Calculated properties

Experiment gives unstrained MoO3 (molybdite, orthorhombic, Pnma) a density of 4.692 g/cm³ (294 K). r2SCAN+rVV10 gives MoO3 (Cmcm) ((100) plane strained biaxially by +1.6%) a lattice parameter along the a axis of 3.740 Å, a lattice parameter b of 14.18 Å, a unit-cell parameter c of 3.792 Å, a crystallographic density Dx of 4.752 g/cc, a mean nearest-neighbour distance of 1.797 Å and a shortest O–X distance (X in the first shell) of 1.668 Å.
GGA-PBEsol predicts that ordered CaSe0.25Te0.75 (Cmmm) has a lattice parameter along the a axis of 8.772 Å, a lattice parameter b of 12.39 Å, a unit-cell parameter c of 4.379 Å, a crystallographic density Dx of 4.340 g/cc and a mean nearest-neighbour distance of 3.063 Å.
r²SCAN gives La2PdSb2 (P6_3/mmc) (at 1.5 GPa) a lattice parameter along the a axis of 4.610 Å, a unit-cell parameter c of 15.68 Å, a crystallographic density Dx of 7.227 g/cc, a mean nearest-neighbour distance of 3.019 Å and an avg. 1NN shell distance (Sb site) of 3.059 Å.
Experimentally, LaGaO3 (R-3c) at ambient pressure has a = 5.543, c = 13.433 Å (diffraction). Experimentally, LaGaO3 (perovskite, Pnma) at ambient pressure has a density of 7.208 g/cm³ (from unit-cell volume). HSE predicts that rhombohedral LaGaO3 (at 1.5 GPa) has a lattice parameter along the a axis of 5.518 Å, a unit-cell parameter c of 13.29 Å, a crystallographic density Dx of 7.298 g/cc, a mean nearest-neighbour distance of 2.058 Å, a shortest Ga–X distance (X in the first shell) of 1.972 Å and a longest Ga–X distance (X = first-shell neighbor) of 1.972 Å.